Simulation summary

Formula & Space group & System & Method & Remark & Result & observed \\
\hline
CdPb3SSe3 & Amm2 & ordered variant in Amm2 & DFT-HSE06 & - & strong-absorption onset (α = 10 μm⁻¹) 2.025 eV; reflectance at 589 nm 43.75 %; 589 nm refractive index 4.817; extinction coefficient κ (λ = 589 nm) 0.646; 193 nm refractive index 0.904; extinction coefficient κ (λ = 193 nm) 1.554 & - \\
Li2TiN2 & P-3m1 & - & DFT-PBEsol & - & volume per atom 9 Å³/atom & - \\
GaAlBSb3 & Cm & - & MS0 & - & ΔEf 0.1 eV atom⁻¹ & - \\
U3ReO12 & Im-3m & biaxially strained by +1.5% in the (110) plane & LDA+U & - & highest spin moment of any atom 0.810 Bohr magnetons & - \\
MgCd6ZnS8 & P-42m & at 4 GPa & LC-ωPBE & - & computed minimum direct energy gap 7.683 eV & - \\
VSiC2 & P3m1 & uniaxial strain ε = +0.5% along [11-20] & DFT-r2SCAN & - & volume per atom 11 Å³/atom & - \\
Ge3Sn2Se2Te3 & C2/m & - & HISS & - & volume per atom 27 Å³/atom & - \\
TiWAs2 & Pmc21 & - & DFT-HSE06 & - & computed bandgap 0.0 eV & - \\
CoIn6 & P4/mmm & uniaxial strain ε = +1% along [100] & DFT-PBEsol & - & volume per atom 23 Å³/atom & - \\
Au2AlFeO4 & R-3m & - & DFT-PBEsol & doubtful & ΔEf -1.4 eV atom⁻¹ & - \\
IrCo2Pt2 & P4/n & on the lattice of IrCo2Ni2 & BEEF-vdW & - & density of states N(E) averaged over approximately EF ± 0.4 eV 1.194 states/eV per atom; spin polarization near EF -4.42 %; highest spin moment of any atom 1.285 Bohr magnetons & - \\
CuAu-type copper indium disulfide & - & - & PET-OMat-S (machine-learned potential) & - & volume per atom 22 Å³/atom & CuInS2 (I-42d): volume = 21.22 Å³/atom (diffraction) \\
PbGeAs2 & I-42d & at 3 GPa & DFT-PBEsol & - & volume per atom 24 Å³/atom & - \\
Ti3SSe5 & Cm & - & DFT (LDA) & - & volume per atom 20 Å³/atom & - \\
Ti6Nb3FeRu2 & Cmmm & - & DFT-HSE06 & doubtful: a missing or small moment may come from starting with too little spin, or none & density of states N(E) averaged over approximately EF ± 0.4 eV 0.634 states/eV per atom & - \\
NiPt & Pmma & at 3 GPa & DFT-r2SCAN & - & volume per atom 13 Å³/atom & - \\